First-principles data

[SOGGA] PtCo5Al6 (#65): volume per atom = 11.7 A^3/atom
[MS1] RuGa2 (#70), -0.5% biaxial strain in the (001) plane: volume per atom = 13.8 A^3/atom
[GGA-PBEsol] YTaN2O (#26), at 10 GPa: volume per atom = 11.8 A^3/atom
[HSE06+D3(BJ)] Pt3SSe5 (P31m), +1.5% uniaxial strain along [11-20] (remark: doubtful: it relaxed to a cell whose proportions differ from the given one's by over 8%): calculated E_g = 0.00 eV
[rev-vdW-DF2] molybdenum trioxide (MoO3) (#63), +0.5% uniaxial strain along [010]: volume per atom = 12.8 A^3/atom [experiment: unstrained MoO3 (Pnma): volume = 12.69 Å³/atom (diffraction)]
[HSE06@PBE] LiNaTa2Se6 (#38): calculated minimum direct band gap = 2.181 eV
[HISS] Ag3Mn3VS8 (#166), +1.5% biaxial strain in the (0001) plane: volume per atom = 19.1 A^3/atom
[HSE06+D3(BJ)] Zr2TiMoS8 (#164): calculated E_g = 0.00 eV
[GW (G₀W₀@r²SCAN)] GaAlAs2 (P3m1): calculated minimum direct band gap = 1.819 eV
[HSE06] HgMg7S6Se2 (#156): volume per atom = 23.9 A^3/atom
[GGA-PBEsol] Fe2Sb3 (#167): volume per atom = 18.7 A^3/atom
[HSE06] HgCoC4N4Se4 (#82), -1.6% biaxial strain in the (001) plane: out-of-plane strain normal to (001) = 2.227 %
[GGA-PBEsol] BaMgAgGa (R3m): volume per atom = 27.4 A^3/atom
[r²SCAN] CsPtF6 (#166), -1% uniaxial strain along [1-100] (remark: doubtful): strain energy per atom = 0.288 meV per atom
[GGA-PBEsol] MgLaScO4 (Aem2): enthalpy of formation = -3.19 eV/atom
[rVV10] Mn5In2Al (#139): density of electronic states g(E) within roughly 0.2 eV on either side of the Fermi level = 0.749 states/eV per atom, spin polarization near the Fermi level = -17.82 %, Hill-averaged shear modulus G_H = 60.67 GPa, E_VRH = 156.2 GPa, C11 = 193.8 GPa, C12 = 91.45 GPa
[GGA-PBEsol] sodium peroxide (NaO) (#194): minimum optical phonon frequency ω_min at the Γ point (imaginary modes negative) = 96.58 1/cm, direction-averaged optical dielectric constant = 2.715, polarization-averaged long-wavelength refractive index = 1.648
[SCAN] Rh3Ni3Ru2Al8 (#123) (remark: doubtful: it includes the strain energy of another functional's geometry): enthalpy of formation = -1.02 eV/atom
[SCAN+rVV10] triiron silicide (Fe3Si) (#225): net magnetization = 1.57 μB per atom [experiment: saturation moment per atom = 1.15 μB (D0_3, polycrystal, 300 K, MPMS magnetometry)]
[MACE-MPA-0 (machine-learned potential)] Ti2Se3 (#11): minimum optical phonon frequency ω_min at the Γ point (imaginary modes negative) = 73.90 1/cm
[r²SCAN] MgCdZnHgTe4 (#25), +1% uniaxial strain along [010]: volume per atom = 33.3 A^3/atom
[LDA] FeRh2In (P4/mmm), spins parallel: calculated E_g = 0.00 eV
[PET-OMat-S (machine-learned potential)] FeCoPtAu5 (Pmm2): enthalpy of formation = 0.11 eV/atom
[GGA-PBEsol] BeCu3S4 (#215): calculated E_g = 0.00 eV